{"compound": "B1 rubidium chloride", "method": "hybrid DFT (HSE06)", "calculated electronic band gap [eV]": 6.17, "experiment": "band gap = 8.29 eV"}
{"compound": "γ-lithium aluminium oxide", "method": "HSEsol", "lattice constant a [Å]": 5.131, "c [Å]": 6.205, "experiment": "a = 5.168, c = 6.256 Å (single crystal, 298 K, single-crystal neutron diffraction)"}